Calculated properties

GaScO3 in #155 by PBE (remark: doubtful) => hole mass (harmonic mean over directions) 1.446 m_e
layered MnLi2O3 in #12 by PBEsol => theoretical band gap 1.83 eV; vs measured: band gap = 2.17 eV (powder, diffuse reflectance)
GaInSe2 in #186 by rVV10 => volume 28.2 Å³/atom
Sn4HfS8Se2 in #156 by HSE06@PBE => theoretical smallest direct gap 1.913 eV
Al2Sc5N7 in #12 by LAK (remark: doubtful: it includes the strain energy of another functional's geometry) => energy of formation -1.77 eV/atom
Ge3Sn3N8 in #6, uniaxial strain ε = +2% along [001] by PBE => theoretical smallest direct gap 0.498 eV
In4Te3S in #65, (001) biaxial strain, ε = +0.8% by HSE06@PBE => theoretical band gap 0.55 eV
CrMo2N3 in P-3m1 by MACE-MPA-0 (machine-learned potential) (remark: without LO-TO splitting) => top optical phonon 622 cm-1
WO3 in #221, (001) biaxial strain, ε = -0.75% by PBE => lowest optical phonon at the zone centre (negative if imaginary) -321.0 cm⁻¹
GeSi5N8 in #6, shear strain of +2.25% between the [001] and [010] directions by GFN1-xTB (tight binding) => hole mass (harmonic mean over directions) 1.850 m_e, energy relative to the unstrained cell 1.162 meV/atom, shear stress 1.431 GPa
In4RhGd in #51 by PBE+U => lattice constant a 8.559 Å, lattice constant b 4.381 Å, lattice constant c 7.428 Å
BiSbSeTe2, free-standing 2D crystal by PBE (remark: doubtful) => electron affinity 4.51 eV
AlScLa2O6 in #124 by LAK (remark: doubtful: it includes the strain energy of another functional's geometry) => energy of formation -3.72 eV/atom
Al2Ni in #164, (0001) biaxial strain, ε = +1% by MS2 (remark: doubtful) => mean Fermi velocity 5.854 10⁵ m/s
Cu2STe in #156 by PBEsol => energy of formation -0.08 eV/atom
CaAsTe3 in #148 by PBE+D3(BJ) => density 5.067 g/cm³, mean distance to the nearest neighbour 2.684 Å, lattice constant a 7.298 Å, lattice constant c 21.22 Å, mean distance from the As site to its 3 nearest neighbours 2.557 Å
Pt7Si4 in #187 by MACE-MPA-0 (machine-learned potential) => energy of formation -0.44 eV/atom
Sn2MgO5 in #63, uniaxial strain ε = +1% along [010] by PBEsol => energy relative to the unstrained cell 0.782 meV/atom, uniaxial stress, positive in tension 2.034 GPa
SnGe4Se5 in I4/mmm by PBE+SOC (remark: doubtful: it includes the strain energy of another functional's geometry) => energy of formation -0.28 eV/atom
TiZrPb2O6 in #107 by TPSS (remark: doubtful: it includes the strain energy of another functional's geometry) => energy of formation -2.46 eV/atom
AgPdK2F6 in #225 by vdW-DF-cx => density of states within about 0.2 eV of the Fermi level 0.374 states/eV per atom
SnBe2SiN4 in #39 by LDA => volume 9.4 Å³/atom
CoGe in #194 by MACE-MPA-0 (machine-learned potential) => volume 16.7 Å³/atom
Cu in Fm-3m by PBEsol => elastic constant C44 91.67 GPa, Poisson's ratio (Hill average) 0.341, longitudinal speed of sound in a polycrystal 5.110 km/s, transverse speed of sound in a polycrystal 2.511 km/s, elastic Debye temperature 373.5 K; vs measured: C44 = 75 GPa (from elastic measurements), Poisson's ratio = 0.36 (298 K), longitudinal speed of sound = 5.01 km/s (approximate), transverse speed of sound = 2325 m/s (293 K), Debye temperature = 310 K (fcc, X-ray diffraction)